When InSb (F-43m) is measured, the volume is 33.85 Å³/atom (diffraction). According to MACE-MPA-0+D3(BJ) (machine-learned potential), wurtzite InSb (space group P63mc) has a volume of 34.7 Å³ per atom.
According to r2SCAN meta-GGA, L12 PdPt3 has a shear modulus (Hill average) of 60.19 GPa, a Young's modulus (Hill average) of 167.3 GPa, an energy of mixing from Pt and Pd in the Fm-3m structure of -33.10 meV/atom, a Poisson's ratio (Hill average) of 0.390, a longitudinal speed of sound in a polycrystal of 4.199 km/s and a transverse speed of sound in a polycrystal of 1.785 km/s.
According to DFT (PBE), the Ga3AlAs3Sb (11-20) surface (space group P3m1, trigonal) (4.1 Å thick) has a surface energy of 0.40 J/m².
According to DFT (PBEsol), a Li atom occupying a Be lattice site (site 1 of 2) in Be3ZnO4 (space group I-42m, tetragonal) (biaxial ε∥ = +0.5% on (001), doping level 1/15) has a lattice constant a of 4.046 Å, a lattice constant c of 7.960 Å, a mean distance from the doped site to its 4 nearest neighbours of 1.862 Å and a change in volume per atom of 1.947 %.
At the DFT (PBEsol) level, the SnGeSb2Te5 (010) surface (space group Cm, monoclinic) (6.1 Å thick) shows an ionization potential of 4.41 eV.
According to BLYP, a neutral N vacancy defect (next to 3 Sn) in Sn3Si3N8 (space group P-6, hexagonal) (28-atom supercell) (remark: doubtful) has a net spin moment of the cell of 0.981 μB and a largest spin moment on one atom of 0.133 μB.
According to DFT (PBEsol), the ScGaO3 (11-20) surface (space group R3c, rhombohedral) (10.3 Å thick) has a mean distance to the nearest neighbour of 1.905 Å, a distance between the film's outermost nuclei of 9.436 Å and a shortest distance between two atoms of 1.791 Å.
At the DFT (PBE) level, the HfCoNiSi2 (100) surface (space group I-4m2, tetragonal) (5.5 Å thick) shows a work function of 4.59 eV.
At the DFT-LDA level, a film with its surfaces parallel to the (110) planes of TiFe (~12 Å thick) shows a work function of 4.68 eV.
At the GLLB-SC level, an ultrathin sheet of Zn6P3ICl2 shows a calculated band gap of 1.41 eV.
At the r2SCAN meta-GGA level, LuThAl6 (space group P-6m2) shows a lattice constant a of 6.363 Å, a lattice constant c of 4.565 Å, a density of 5.901 g/cm³, a mean distance to the nearest neighbour of 2.825 Å and a shortest distance between two atoms of 2.691 Å.
At the DFT-LDA level, a neutral Te vacancy (site 2 of 4) in In2TeSe (space group P1) (32-atom cell) shows a calculated widest gap near the Fermi level of 0.425 eV and a calculated gap between filled and empty levels of 0.425 eV.
According to SevenNet-0 (machine-learned potential), CoCu (space group P-6m2) has a shear modulus (Hill average) of 48.11 GPa, a Young's modulus (Hill average) of 129.8 GPa, an elastic constant C11 of 226.9 GPa, an elastic constant C12 of 132.0 GPa, an elastic constant C13 of 85.81 GPa and an elastic constant C33 of 231.3 GPa.
At the DFT (PBEsol) level, the HgGeSe2 (100) surface (space group Pmn21, orthorhombic) (7.8 Å thick) shows an ionization potential of 5.49 eV.
According to DFT (PBE), PdSeS (space group P21/c, monoclinic) has a density of states within about 0.4 eV of the Fermi level of 0.239 states/eV per atom.
According to DFT (PBE), MgCo6P4 (space group P-6m2, hexagonal) has a calculated band gap of 0.00 eV.